First-principles data

Calculations on Cs5S2Cl (space group I4/mcm, No. 140) with HSE06 yield a calculated least direct gap of 3.15 eV.
Calculations on the zinc oxide ZnO with DD-r²SCANH with spin-orbit coupling yield a calculated band gap of 3.3 eV. In the lab, it shows a band gap of 3.4 eV.
With r²SCAN, we obtain for Mg2ScO2(BO3) (space group P2/m, No. 10) a shear modulus of 90 GPa and a Young's modulus of 228 GPa.
Calculations on FeS2O6F2 (space group C2) with PBEsol+U+V (U and V by linear response) yield a largest moment of an atom by PBEsol+U+V of 3.49 μB.
Calculations on Ra2LaBiO6 (space group C2/m) with PBEsol yield a density of 8.61 g/cm³.
Calculations on intermetallic BaPd2Ga (space group P6_3/mmc, No. 194) with r²SCAN+rVV10 yield a calculated band gap of 0.0 eV.
Calculations on spinel HgCr2S4 with r²SCAN yield a largest atomic moment of 2.80 μB, a magnetisation of 0.51 T and a lead of parallel spins over the best other order of 12 meV per magnetic atom. Experiment gives it an ordered moment of 2.71 μB (for Cr, 4.2 K) and a saturation moment per atom of 0.8571 μB (2 K, SQUID magnetometry).
With r²SCAN, we obtain for the zirconium chromium hydride Zr2CrH6 (space group I4/mmm, No. 139) a net magnetic moment of 0.4 μB/atom.
With r²SCAN+rVV10, we obtain for TiSe2S (space group P2_1/m, No. 11) a formation energy of -1.0 eV/atom.
With r²SCAN+rVV10, we obtain for the rubidium protactinium selenide RbPaSe3 (space group I4/mcm, No. 140) a density of 5.73 g/cm³ and a cohesive energy of 4.75 eV/atom.
Calculations on the yttrium platinum germanide YPtGe (space group Imm2, No. 44) (species: Ge) with r²SCAN yield an energy given off on taking up solid Ge of 0.04 eV per Ge atom and a mass that the first step takes up as Ge of 20.4 %.
Calculations on LuCrO4 (space group I41/amd) with r²SCAN+U yield a calculated band gap of 0.4 eV.
With r²SCAN, we obtain for the potassium cobalt manganese sulfide K2CoMnS4 (space group C2, No. 5) a net magnetic moment of 0.0 μB/atom.
With r²SCAN+D4, we obtain for (C4H8S2)(Br2) (space group P-1, No. 2) a formation energy of -0.1 eV/atom.
With HSE06, we obtain for intermetallic MgZrFeSn (space group F-43m, No. 216) a calculated band gap of 0.0 eV.
With r²SCAN+U, we obtain for the rubidium chromium fluoride RbCrF3 (space group Cmcm, No. 63) a density of 3.79 g/cm³.
Calculations on MoGeSi (space group P4/nmm, No. 129) with r²SCAN yield a formation energy of -0.3 eV/atom.
With PBEsol, we obtain for the rubidium potassium iron fluoride Rb2KFeF6 (space group P2_1/c, No. 14) a net magnetic moment of 0.0 μB/atom.
Calculations on Sr2GeTcO6 (space group P2_1/c, No. 14) with r²SCAN yield a largest atomic moment of 1.46 μB, a magnetisation of 0.00 T and a lead of parallel spins over the best other order of -285 meV per magnetic atom.
Calculations on fergusonite LuTaO4 (space group C2/c, No. 15) with r²SCAN yield a density of 9.82 g/cm³, an energy above competing phases of -60 meV/atom and a cohesive energy of 7.46 eV/atom. Experiment gives LuTaO4 (phase not stated) a density of 9.75 g/cm³.
Calculations on the cadmium cobalt vanadium oxide Cd2CoVO5 (space group Cc, No. 9) with r²SCAN yield a density of 6.38 g/cm³, an energy above competing phases of 101 meV/atom and a cohesive energy of 4.50 eV/atom.
Calculations on the iron chromium oxide Fe3CrO6 (space group Cm, No. 8) with r²SCAN+U yield a density of 4.77 g/cm³ and an energy above competing phases of 67 meV/atom.
With r²SCAN+rVV10, we obtain for the palladium chloride PdCl3 (space group Immm, No. 71) (remark: the magnetic order is undecided) a largest atomic moment of 0.18 μB, a magnetisation of 0.02 T and a lead of parallel spins over the best other order of 1 meV per magnetic atom.
Calculations on LaBi(BO3)2 (space group P2_1, No. 4) with PBE yield a density of 5.94 g/cm³, an energy above competing phases of 16 meV/atom and a cohesive energy of 6.25 eV/atom.
With r²SCAN+rVV10, we obtain for CrB2O3F2 (space group Cmc2_1, No. 36) a largest atomic moment of 3.08 μB, a magnetisation of 0.00 T and a lead of parallel spins over the best other order of -1 meV per magnetic atom.
Calculations on SbTeI (space group P3m1, No. 156) with r²SCAN+rVV10 yield a net magnetic moment of 0.0 μB/atom.
Calculations on NaTl2 (space group P6/mmm) with r²SCAN yield a density of 8.40 g/cm³, a cohesive energy of 1.85 eV/atom and a states at Fermi level of 0.51 per eV per atom.
Calculations on the silver cobalt chloride AgCo2Cl6 (space group P2_1/m, No. 11) with r²SCAN+U yield a density of 3.45 g/cm³ and an energy above competing phases of 13 meV/atom.
With r²SCAN, we obtain for Na3AsS4 (space group I-43m, No. 217) a calculated band gap of 1.9 eV.
Calculations on the barium platinum selenide BaPt3Se4 (space group Pm-3n, No. 223) (no spin) with r²SCAN yield a volume of 23 Å³/atom.
With r²SCAN, we obtain for intermetallic MnRhZn (space group Imm2, No. 44) a largest atomic moment of 3.79 μB, a magnetisation of 0.00 T, a size of the spin polarisation at Fermi level of 0.0 % and a lead of parallel spins over the best other order of -61 meV per magnetic atom.
Calculations on the lithium nickel aluminum oxide Li2NiAlO4 (space group C2/c, No. 15) with r²SCAN+U yield a formation energy of -2.3 eV/atom.